compound & space group & method & remark & maximum zone-center phonon frequency (no LO-TO splitting) [cm-1] & expt. \\
\hline
chalcostibite CuSbS2 & Pnma & r²SCAN+rVV10 & without LO-TO splitting & 347 & CuSbS2 (chalcostibite, Pnma): highest zone-centre phonon = 335 cm⁻¹ (film, Raman) \\
Ta3N5 & Cmcm & LDA & without LO-TO splitting & 899 & Ta3N5 (orthorhombic Ta3N5, Cmcm): highest zone-centre phonon = 910 cm⁻¹ (film, 300 K, Raman spectroscopy) \\